Q: What does DFT (PBEsol) give for GeSi3 (space group P-4m2)?
A: The lowest optical phonon frequency at Γ (imaginary shown as negative) is 116.9 cm-1.

Q: What does PET-MAD-S 1.6 (machine-learned potential) give for CdGeN2 (space group R3m)?
A: The lowest optical phonon frequency at Γ (imaginary shown as negative) is 93.88 cm-1.

Task: estimate the revPBE result for ZrGeO4 (space group I-4m2) (remark: doubtful).
Answer: hole eff. mass (directional harmonic avg.) 5.667 m₀

Task: estimate the rev-vdW-DF2 result for TaWTe4 (space group P-6m2) (biaxial ε_∥ = -3%, (0001) plane).
Answer: V/N 25.0 A^3/atom

Task: estimate the DFT-LDA result for CrNbS2Se2 (space group P2/m).
Answer: average DOS within approximately ±0.2 eV of the Fermi level 0.496 states/eV per atom, electron spin polarization in an energy window around E_F 14.93 % and maximum local spin moment 2.079 μ_B

Task: estimate the DFT (PBEsol) result for rhombohedral BaTiO3.
Answer: V/N 12.8 A^3/atom
As measured, it has a volume of 12.85 Å³/atom (diffraction).

Task: estimate the MACE-MPA-0 (machine-learned potential) result for RuCo2Si6 (space group P-3m1).
Answer: lowest optical phonon frequency at Γ (imaginary shown as negative) 79.82 cm-1

Q: What does MACE-MPA-0 (machine-learned potential) give for CaF2-type PtAl2 (biaxial ε_∥ = -1%, (001) plane)?
A: The V/N is 17.3 A^3/atom.
As measured, unstrained PtAl2 (Fm-3m) has a volume of 17.20 Å³/atom (diffraction).

Task: estimate the DFT (PBEsol) result for L12 Pd3Au (biaxial ε_∥ = +2%, (110) plane).
Answer: average DOS within approximately ±0.2 eV of the Fermi level 1.290 states/eV per atom, energy difference ΔE with respect to the unstrained lattice 10.77 meV per atom and average in-plane stress (σ_xx + σ_yy)/2 (tensile > 0) 5.713 GPa

Task: estimate the DFT (PBEsol) result for MgHg5S3Se3 (space group Pm).
Answer: volumetric mass density 7.047 g cm⁻³, mean distance to the closest neighbouring atom 2.546 Å, cell parameter a 7.314 Å, b lattice parameter 4.235 Å, cell parameter along the c axis 10.35 Å and interaxial angle β in the conventional cell 90.12 degrees

Q: What does r2SCAN+D3(BJ) give for ordered TiSe0.75Te1.25 (space group Pm)?
A: The enthalpy of formation is -1.00 eV/atom.

Task: estimate the DFT (PBEsol) result for a two-dimensional crystal of Mg3CuCl8 (biaxial in-plane strain ε = +0.8%).
Answer: vacuum work function 7.11 eV

Q: What does r2SCAN meta-GGA give for brannerite-type ZnV2O6 (6 GPa)?
A: The longest O–X distance (X = first-shell neighbor) is 1.830 Å and the relative change in volume ΔV/V_0 is -5.255 %.

Task: estimate the PET-MAD-S 1.6 (machine-learned potential) result for AuGa2 (space group Fm-3m).
Answer: V/N 18.8 A^3/atom
When it is measured, the volume is 18.57 Å³/atom (diffraction).

Q: What does DFT (PBEsol) give for Hf2N2O (space group I4/mmm)?
A: The shear modulus (VRH average) is 43.68 GPa and the VRH-averaged elastic modulus E is 120.7 GPa.

Task: estimate the r2SCAN+rVV10 result for β-WB.
Answer: average DOS within approximately ±0.2 eV of the Fermi level 0.373 states/eV per atom and average Fermi velocity 7.033 10⁵ m/s

Task: estimate the HSE06@PBE result for PbCdSe2 (space group R3m).
Answer: calculated bandgap energy 1.55 eV

Task: estimate the DFT (PBEsol) result for ordered Hf0.25Ti0.75Si (space group Pm) (biaxial ε_∥ = -2%, (001) plane).
Answer: V/N 14.8 A^3/atom

Task: estimate the LAK result for Ta2F (space group C2/m).
Answer: average DOS within approximately ±0.2 eV of the Fermi level 0.538 states/eV per atom and average Fermi velocity 5.376 10⁵ m/s

Q: What does DFT (PBEsol) give for Cd6Se5Te (space group Cm) (+2.25% biaxial strain in the (010) plane, other dimensions held)?
A: The energy difference ΔE with respect to the unstrained lattice is 8.768 meV per atom and the average in-plane stress (σ_xx + σ_yy)/2 (tensile > 0) is 2.272 GPa.

Q: What does rigid-ion Morse (force field) give for ZrTiO4 (space group Cm) (-1.6% uniaxial strain along [010])?
A: The energy difference ΔE with respect to the unstrained lattice is 2.895 meV per atom and the stress along the uniaxial loading direction (positive for tension) is -4.083 GPa.

Task: estimate the DFT (PBEsol) result for NbZrO4 (space group P-4m2) (remark: doubtful).
Answer: mean distance to the closest neighbouring atom 2.051 Å and ⟨d_NN⟩ (Nb site, 4-fold coordination) 2.036 Å

Task: estimate the SevenNet-0+D3(BJ) (machine-learned potential) result for HfPtSe4 (space group P2/m) (biaxial ε_∥ = -1.2%, (100) plane).
Answer: V/N 21.5 A^3/atom

Task: estimate the DFT (PBE) result for ordered Si0.125Ge0.875 (space group Pmm2).
Answer: V/N 23.3 A^3/atom

Task: estimate the HSE06@PBE result for LaYTa2O8 (space group P2) ([010], [100] shear strain component = +4.5%).
Answer: calculated bandgap energy 5.87 eV

Task: estimate the DFT (PBE) result for Pb3ZrTi2O9 (space group P4mm) (ε_biax = +2.4% in the (100) plane, all other strains zero) (remark: doubtful).
Answer: hole eff. mass (directional harmonic avg.) 0.741 m₀

Task: estimate the MACE-MPA-0+D3(BJ) (machine-learned potential) result for InCu7O4 (space group P2/m).
Answer: enthalpy of formation -0.43 eV/atom

Q: What does HSE06 hybrid DFT give for wurtzite CdS (space group P63mc) (biaxial ε_∥ = -0.8%, (0001) plane)?
A: The calculated bandgap energy is 1.92 eV.
As measured, unstrained CdS (P63mc) has a band gap of 2.42 eV (bulk).

Task: estimate the DFT (PBE) result for alpha-cristobalite SiO2 (space group P41212) (at 6 GPa).
Answer: lowest optical phonon frequency at Γ (imaginary shown as negative) 77.70 cm-1

Task: estimate the PBE+D3(BJ) result for SnSSe (space group P3m1).
Answer: C33 30.64 GPa and C44 11.31 GPa

Q: What does DFT (PBEsol) give for PbCaSb4O12 (space group P-31m) ([1-100] axis strained uniaxially by +2%)?
A: The V/N is 14.0 A^3/atom.

Q: What does DFT (PBE) give for Ba3Al2Si2 (space group Immm) (biaxial ε_∥ = +1.5%, (100) plane)?
A: The calculated bandgap energy is 0.00 eV.